Computed values

compound & symmetry & experiment & functional & result \\
\hline
NaMoBr4 & I41md & - & r²SCAN & density 4.25 g/cm³; energy above competing phases 112 meV/atom; cohesive energy 3.03 eV/atom \\
Ca2MnReO6 & #146 & Ca2MnReO6 (P21/c): ordered moment = 4.35 μB (for Mn, at 2 K, by neutron diffraction, on a powder) & r²SCAN & largest atomic moment 3.80 μB; magnetisation 0.00 T; lead of parallel spins over the best other order -18 meV per magnetic atom \\
Ga3RhO6 & #146 & - & HSE06 & calculated band gap 3.86 eV \\
PbGeTe2 & #8 & - & r2SCAN+rVV10 & bulk modulus 34 GPa \\